First-principles data

wurtzite CdTe (space group P63mc); LDA; volume per atom 33.5 Å^3/atom [measured: CdTe (F-43m): volume = 34.01 Å³/atom (diffraction)]
TlFeO₃ (space group R-3), strained +2.25% in shear between [1-100] and [11-20]; LDA; maximum local spin moment 1.947 μB
SnPb₄Se₂Te₃ (space group Imm2); PET-OMat-S (machine-learned potential); formation enthalpy -0.44 eV per atom
MgHfPtZn (space group F-43m); r2SCAN+SOC; D(E) averaged from about 0.4 eV below to about 0.4 eV above EF 0.366 states/eV per atom
Mg₅Ti₂ (space group R-3m); MACE-MPA-0 (machine-learned potential); GH 16.99 GPa; Young's modulus (Voigt–Reuss–Hill average) 45.99 GPa; C11 90.71 GPa; C12 47.80 GPa; C13 24.80 GPa; C33 95.80 GPa
ZnSr₂PAs (space group Cmc2₁); PBEsol; calculated min. direct gap 0.514 eV
FeMn₄Hf₅ (space group P4/mmm); r2SCAN (remark: doubtful); lowest q = 0 optical phonon frequency ν_opt (minus sign if imaginary) 39.99 cm⁻¹
InTiBr₆ (space group R-3); PBEsol (remark: without LO-TO splitting); highest phonon wavenumber at q = 0 (without LO–TO splitting) 224 cm⁻¹
AlLaS₃ (space group R-3c), under uniaxial strain of +1.5% in the [1-100] direction; MN15 (remark: doubtful: the cells may differ in a second way, such as a distortion that only some of them made, so their differences needn't come from the stated change); calculated energy band gap 4.09 eV
Ni₅PdFeMn (space group Amm2); v2-sregTM; D(E) averaged from about 0.2 eV below to about 0.2 eV above EF 0.588 states/eV per atom; spin polarisation in the vicinity of the Fermi level -47.36 %; maximum local spin moment 3.521 μB
In₂Co₃ (space group P-3m1); HSE06 (remark: doubtful: it includes the strain energy of another functional's geometry); formation enthalpy -0.01 eV per atom
MnCaBaO₄ (space group I4mm), under uniaxial strain of +1.5% in the [001] direction; MACE-MPA-0 (machine-learned potential); volume per atom 14.2 Å^3/atom
Zr2NiGa (space group P4/mmm); r2SCAN; volume per atom 17.4 Å^3/atom
Pd₁₂VTi₂ (space group I4/m); r2SCAN; formation enthalpy -0.41 eV per atom
CuO (copper(II) oxide) (space group C2/m); RPA@r2SCAN; formation enthalpy -0.61 eV per atom [measured: CuO (C2/c): formation enthalpy = -37.1 kcal/mol (298 K)]
RbInAsH (space group P63mc); LDA; calculated min. direct gap 0.518 eV
ScLuSi (space group I4/mmm), biaxially strained by -2% in the (001) plane; PBEsol; volume per atom 20.4 Å^3/atom
Ca₃GeO (space group Imma), under uniaxial strain of -1% in the [100] direction; PET-OMat-S+D3(BJ) (machine-learned potential); E(ε) − E(0) 0.800 meV/atom; uniaxial stress σ (positive in tension) -1.258 GPa
VBaAs₂O₈ (space group C2/m), biaxially strained by -0.5% in the (001) plane; PBEsol; volume per atom 14.3 Å^3/atom [measured: unstrained VBaAs2O8 (P21/c): volume = 13.99 Å³/atom (diffraction)]
SrCaPBr (space group R3m); r2SCAN; C13 19.14 GPa; C33 53.21 GPa; C44 18.53 GPa; Poisson's ratio (Voigt–Reuss–Hill average) 0.244; longitudinal sound speed in the polycrystalline material 4.362 km/s; vt (polycrystal) 2.539 km/s
Ga₂Mg₂S₅ (space group P-3m1), +2% equibiaxial strain in (0001), other strain components zero; BEEF-vdW; E(ε) − E(0) 6.716 meV/atom; mean biaxial stress (tension positive) 2.590 GPa
rhombohedral BFO; PBEsol; volume per atom 12.1 Å^3/atom [measured: volume = 12.40 Å³/atom (10 K, diffraction)]
SbP₃Se₆ (space group P2₁/m); rev-vdW-DF2; volume per atom 24.1 Å^3/atom
AlRh₇ (space group Fm-3m); HSE06 (remark: doubtful: it includes the strain energy of another functional's geometry); formation enthalpy -0.37 eV per atom
Zr₅AlC₆ (space group C2/m); PBEsol; formation enthalpy -0.59 eV per atom
Sn₄InCo₂Au (space group P-3m1); r2SCAN; volume per atom 20.3 Å^3/atom
Mg2ZrTiN4 (space group P2/m); PBEsol (remark: doubtful); electron band mass 0.38 m_0
InSc4N5 (space group I4/m), +1.5% biaxial strain in the (001) plane, other dimensions held; r2SCAN; electron band mass 0.54 m_0
ZnMg₃CsNAs₂ (space group Pmm2); TASK; calculated min. direct gap 1.053 eV
ordered ZnS₀.₂₅Se₀.₇₅ (space group Amm2), uniaxial ε_[010] = -1.5%, ε⊥ = 0; AM05; calculated energy band gap 1.59 eV
Cr3GaTiSe8 (space group R3m), spins parallel; M06-SX; maximum local spin moment 3.257 μB
Mg4Ta2Pd3Pt3 (space group P4/mmm); HSE12s; volume per atom 15.7 Å^3/atom